When Zr4CN3 in P4/mmm is calculated with DFT (PBEsol), the mean atomic volume is 12.0 A^3/atom.
We ran r2SCAN meta-GGA on Pt2B in Fddd and found that its mean atomic volume is 13.1 A^3/atom.
We ran PET-OMAD-S (machine-learned potential) on K2PtSe2 in C2/m and found that its mean atomic volume is 26.4 A^3/atom.
When Cu3Au5In in Imm2 is calculated with DFT (PBEsol), the mean atomic volume is 15.7 A^3/atom.
When K3ScH5F in P1 is calculated with HSE06 hybrid DFT, the mean atomic volume is 18.2 A^3/atom.
We ran SevenNet-l3i5 (machine-learned potential) on Cs4RhO4 in C2/m and found that its mean atomic volume is 25.5 A^3/atom.
We ran HSE06 hybrid DFT on BaMgF4 in Cmcm and found that its mean atomic volume is 14.6 A^3/atom. When BaMgF4 (Cmc21) is measured, the volume is 14.43 Å³/atom (10 K, diffraction).
When YAu4Ag2 in I4/mmm is calculated with DFT (PBEsol), the mean atomic volume is 18.7 A^3/atom.